Computed values

Formula	Symmetry	Case	Method	Remark	Result	experiment
GaNbO4	F-43m	-	HSE06	-	volume 24.8 Å³ per atom	GaNbO4 (C2): volume 12.59 Å³/atom (diffraction)
galena (lead monosulfide)	-	-	PET-OMAD-S (machine-learned potential)	-	bulk modulus 53 GPa	bulk modulus 52.88 GPa (galena, 298 K)
rhombohedral aluminium trifluoride	-	-	LDA	-	mean electronic relative permittivity 2.013; long-wavelength refractive index (mean over directions) 1.419; birefringence (extraordinary less ordinary index) 0.002	refractive index 1.38 (average index)
CGe$_2$Si	P3m1	-	PBEsol	-	volume 16.3 Å³ per atom	-
Ga$_2$OSc$_6$	Fm-3m	-	PBEsol	-	density of states within about 0.2 eV of the Fermi level 0.971 states/eV per atom; shear modulus (Hill average) 48.60 GPa; Young's modulus (Hill average) 122.9 GPa; elastic constant C11 138.5 GPa; elastic constant C12 61.13 GPa; elastic constant C44 56.63 GPa	-
ordered Sn$_{0.5}$Ge$_{0.5}$Se$_2$	C2	-	r2SCAN	-	calculated band gap 1.86 eV	-
RaPdI6	R-3m	-	LAK	-	density of states within about 0.2 eV of the Fermi level 0.218 states/eV per atom	-
A15 niobium-three-tin	Pm-3n	+2% uniaxial strain along [111]	v2-sregTM	-	density of states within about 0.2 eV of the Fermi level 1.378 states/eV per atom	-
SrAgLiSi2	I-4m2	-	HSE06	without LO-TO splitting	highest zone-center phonon frequency 428 cm⁻¹	-
CGe$_3$Sn$_4$	P3m1	-	HSE06	-	calculated band gap 0.00 eV	-
Hf$_2$S$_5$SeTi	Cm	-	r²SCAN+rVV10	-	formation energy -1.73 eV per atom	-
B$_2$Ga$_2$In$_3$N$_7$	R3m	-	PBEsol	-	volume 11.5 Å³ per atom	-
Au$_5$Y	F-43m	-	r2SCAN	-	volume 19.5 Å³ per atom	-
Ba$_2$IrO$_6$Zn	Fm-3m	+1% biaxial strain in the (001) plane	PBEsol	not the ground state	volume 13.1 Å³ per atom	-
Hf$_3$O$_8$Sn	I-42m	+3.6% biaxial strain in the (001) plane	PET-OMat-S (machine-learned potential)	-	volume 12.0 Å³ per atom	-
Li3Lu2ScPt3Si3	Imm2	-	PBEsol	-	lowest optical phonon at the zone centre (negative if imaginary) 64.32 cm⁻¹	-